| compound | symmetry | system | theory | remark | highest phonon wavenumber at q = 0 (without LO–TO splitting) [1/cm] | measured |
|---|---|---|---|---|---|---|
| dicalcium cuprate | #71 | -1% biaxial strain in the (100) plane | hybrid DFT (HSE06) | without LO-TO splitting | 686 | unstrained Ca2CuO3 (Immm): highest zone-centre phonon 670 cm⁻¹ (powder, FTIR transmission) |
| yttrium nitride | #194 | - | DFT (PBEsol) | without LO-TO splitting | 438 | - |
| CaZn₂Al₂ | #123 | - | DFT (r2SCAN) | without LO-TO splitting | 311 | - |
| 3R-copper indium oxide | - | - | DFT (r2SCAN) | doubtful; without LO-TO splitting | 671 | highest zone-centre phonon 678 cm⁻¹ (3-layer polytype, powder, Raman) |
| Hf₂ZnN | #166 | -2.4% biaxial strain in the (0001) plane | PET-OMat-S (machine-learned potential) | without LO-TO splitting | 549 | - |
| ordered W₀.₅Mo₀.₅Ge₂ | #12 | - | PET-OMat-S (machine-learned potential) | without LO-TO splitting | 250 | - |
| ScAgCuAl | F-43m | - | DFT (PBEsol) | without LO-TO splitting | 260 | - |
| Ba3Lu2O6 | I4/mmm | - | DFT (PBEsol) | without LO-TO splitting | 578 | - |
| SrMgZn₂F₈ | #65 | +1.6% biaxial strain in the (001) plane | DFT (r2SCAN) | without LO-TO splitting | 489 | - |
| TaMn₄Ru | #216 | +2% biaxial strain in the (111) plane, other dimensions held | DFT (PBEsol) | without LO-TO splitting | 277 | - |
| Fe₆ZnGe | #123 | -1.6% biaxial strain in the (001) plane | DFT (PBEsol) | without LO-TO splitting | 309 | - |
| divanadium hydride | #21 | - | PET-OMAD-S (machine-learned potential) | without LO-TO splitting | 1534 | - |
| ZrMo₃S₅Te₃ | #156 | - | r2SCAN+D3(BJ) | without LO-TO splitting | 438 | - |
| La₂YO₃ | #164 | +2.4% biaxial strain in the (0001) plane | hybrid DFT (HSE06) | without LO-TO splitting | 370 | - |
| RuTaO₄ | #109 | - | SevenNet-l3i5 (machine-learned potential) | without LO-TO splitting | 780 | - |
| NaBaTeF | P4/nmm | - | PET-MAD-S 1.6 (machine-learned potential) | without LO-TO splitting | 291 | - |